Calculated properties

ordered In0.5Al0.5N in P3m1, neutral interstitial N, cell size N_atoms = 36 by LDA -> total spin moment m_s of the cell 1.013 μB, largest local magnetic moment (spin contribution) 0.582 μB
ordered AlAs0.5Sb0.5 in Cm by optB88-vdW -> G_H 34.70 GPa, isotropic Young's modulus in the Voigt–Reuss–Hill (VRH) scheme 86.37 GPa
Ge5Si in Imm2, (100) face, H-capped slab of thickness 4.0 Å by LDA -> ionisation energy 4.6 eV
Pb4SnS5 in I4/mmm by PBE -> computed smallest direct gap 0.167 eV
anatase-type zirconium(IV) oxide, (001) face, 8.0-Å-thick slab by optB88-vdW -> ionisation energy 5.9 eV
zinc-blende CdS in F-43m, (110) surface, 8.4 Å film by LDA -> computed smallest direct gap 1.810 eV; vs observed: bulk CdS (sphalerite, F-43m): band gap = 2.42 eV (298 K)
FeCo in P-6m2, (11-20) face, 4.8-Å-thick slab by SevenNet-l3i5 (machine-learned potential) -> surface formation energy 3.3 J/m²
alpha-tin(II) oxide in P4/nmm by PBE+D3(BJ) -> volume per atom 18 Å³ per atom; vs observed: volume = 17.48 Å³/atom (diffraction)
SeS3 in P3121 by PBE0 -> computed energy band gap 2.7 eV
BaMgC2O6 in R-3m, (11-20) face, 5.0-Å-thick slab by LDA (remark: doubtful: it includes the strain energy of another functional's geometry) -> surface formation energy 1.0 J/m²
Ga4Al4Si3GeO20 in P1 by r2SCAN -> formation energy per atom -2.7 eV per atom
TiZnTe4 in P2/m, (100) face, 17.7-Å-thick slab by LDA -> D(E) averaged from about 0.2 eV below to about 0.2 eV above E_F 0.522 states/eV per atom
CdI2-type stannic selenide, isolated sheet, N = 5 layers by PBE0@PBE -> E_vac − E_CBM 4.9 eV; vs observed: SnSe2 (P-3m1): electron affinity = 5.18 eV (n-type)
ordered Si0.125Ge0.875 in P3m1, Si-site As, 1 in every 4 substituted by PET-MAD-S 1.6 (machine-learned potential) -> substitutional energy 0.4 eV
ordered Ag2Se0.5Te0.5 in Pc, neutral Se antisite on the Te site, 24-atom supercell, referenced to the pure elements by PBEsol -> defect formation enthalpy ΔH_f 0.0 eV
W2MoSi6 in Fmmm, neutral Si monovacancy (next to 3 Mo, 5 Si and 2 W), cell size N_atoms = 27 by LDA -> D(E) averaged from about 0.4 eV below to about 0.4 eV above E_F 0.350 states/eV per atom